Calculated properties

Measurements on CuPS3 (P42/mnm) at ambient pressure find a = 5.256, c = 15.066 Å (X-ray diffraction). r2SCAN meta-GGA gives CuPS3 in #136 (at 6 GPa) an a-axis length of 4.924 Å, a unit-cell edge length c of 14.92 Å, a ρ_calc of 3.500 g/cc, a mean NN distance of 2.071 Å, a minimum first-shell coordination distance d_min of Cu of 2.227 Å and a d_max from Cu to its first coordination shell of 2.227 Å.